Simulation summary

At the GGA-PBE level, the (11-20) surface of TiMoN2 in P-6m2 (5.7 Å film) shows a γ_surf of 2.58 J/m². At the PBE+SOC level, a slab model of the (010) surface of zirconium monosilicide (ZrSi) (approximately 8 Å thick) shows a density of states within about 0.2 eV of the Fermi energy of 0.476 states/eV per atom. At the GGA-PBEsol level, ordered In0.5Al0.5P (11-20) in P3m1, no. 156 (thickness t = 18.0 Å) shows a VBM depth below vacuum of 5.26 eV. According to HSEsol, a slab model of the (0001) surface of magnesium metastannate (MgSnO3) (~10 Å thick, outermost Mg replaced by Ca) has a VBM depth below vacuum of 4.80 eV. At the GGA-PBEsol level, the (100) face of magnesium metasilicate (MgSiO3) in C2/m, no. 12 (thickness t = 5.2 Å) shows a VBM depth below vacuum of 6.38 eV. According to r2SCAN+D3(BJ)-ATM, ZrTaNb2N4 in P3m1, no. 156 has a density of states within about 0.2 eV of the Fermi energy of 0.213 states/eV per atom. According to GGA-PBEsol, Pb3SSeTe (11-20) in P3m1, no. 156 (thickness t = 6.5 Å) has an average nearest-neighbor distance of 2.767 Å, a slab thickness between the outermost nuclei of 4.610 Å and a shortest interatomic contact of 2.531 Å. At the PET-MAD-S 1.6 (machine-learned potential) level, Hf4ZrC4N in Imm2, no. 44 shows a modulus of rigidity (Hill average) of 169.9 GPa, a VRH-averaged elastic modulus E of 405.1 GPa, a Γ-point frequency of the computational cell's topmost phonon branch of 624.6 cm⁻¹, a ΔH_mix relative to Hf4ZrN5 (Immm) and Hf4ZrC5 (Immm) of -53.44 meV atom⁻¹, a Poisson's ratio (Voigt–Reuss–Hill average) of 0.192 and an isotropic aggregate VP of 6.212 km s⁻¹. At the PBE+D3(BJ) level, a sheet of SnGeS2Se2 in Pm (1 layer) shows an energy of cleavage of 0.35 J/m². At the GGA-PBE level, Na6BiSbO8 in P2, no. 3 shows a transverse wave speed cT in a polycrystalline solid of 2.944 km s⁻¹ and a ΘD (elastic) of 410.8 K. According to r²SCAN, a W_Sb center in rosiaite (lead metaantimonate) (1 of 12 replaced) (remark: doubtful) has an energy of substitution of -1.73 eV. According to r²SCAN, InGa2Sb3 (100) in I-4m2, no. 119 (thickness t = 4.4 Å) has a theoretical minimum direct energy gap of 0.934 eV. At the DFT-LDA level, Li6Cl4IBr in Cmmm, no. 65 shows a conduction-band effective mass of 0.41 m_0. At the WC level, a Ge_Sb center in Li2AgSb in Cmcm, no. 63 (1 of 8 replaced) (remark: doubtful: it includes the strain energy of another functional's geometry) shows an energy of substitution of 1.02 eV. According to r2SCAN+D4, rutile MgF2 in P42/mnm has a volume per atom of 10.8 Å^3/atom. In the lab, MgF2 (P42/mnm) shows a volume of 10.87 Å³/atom (diffraction). According to GGA-PBEsol, PaPt3 (0001) in P63/mmc, no. 194 (thickness t = 5.0 Å) has a γ_surf of 1.54 J/m². At the MACE-MPA-0 (machine-learned potential) level, a V_Ti^× center (next to 6 C) in Ti4C3N in R-3m, no. 166 (32-atom supercell, referenced to the pure elements) shows an E_f of 7.31 eV. According to GGA-PBE, TiWC in P3m1, no. 156 has a density of states within about 0.2 eV of the Fermi energy of 0.327 states/eV per atom, a Fermi-surface average of vF of 2.187 10⁵ m/s, a modulus of rigidity (Hill average) of 123.9 GPa, a VRH-averaged elastic modulus E of 317.7 GPa, a C11 of 450.2 GPa and a C12 of 160.5 GPa. At the GGA-PBE level, a C_P^× center in Nb3CP2 in R32, no. 155 (24-atom simulation cell) shows a density of states within about 0.4 eV of the Fermi energy of 0.633 states/eV per atom. According to PBE+D3(BJ), the (100) surface of AgLiS in Cmcm (9.0 Å film) has a conduction band minimum below the vacuum level of 2.98 eV. At the r²SCAN level, TiTaC (11-20) in P3m1, no. 156 (thickness t = 9.2 Å) shows a theoretical electronic band gap of 0.00 eV. According to PBEsol+D3(BJ), Cu2Al3 (0001) in P-3m1, no. 164 (thickness t = 10.1 Å) (remark: doubtful: it includes the strain energy of another functional's geometry) has a γ_surf of 1.94 J/m². According to GGA-PBE, Ge5Sn in P3m1, no. 156 has a density of states within about 0.4 eV of the Fermi energy of 0.088 states/eV per atom. According to DFT-LDA, PdNi (11-20) in R-3m, no. 166 (thickness t = 8.0 Å) has a γ_surf of 2.52 J/m².